| crystal | symmetry | theory | result | measured |
|---|---|---|---|---|
| YLuAl₂O₆ | P3̄m1 | HSEsol | calculated smallest direct gap 5.594 eV | - |
| B1 indium arsenide | - | r2SCAN meta-GGA | volume 22.9 Å³ per atom | InAs (F-43m): volume 27.79 Å³/atom (diffraction) |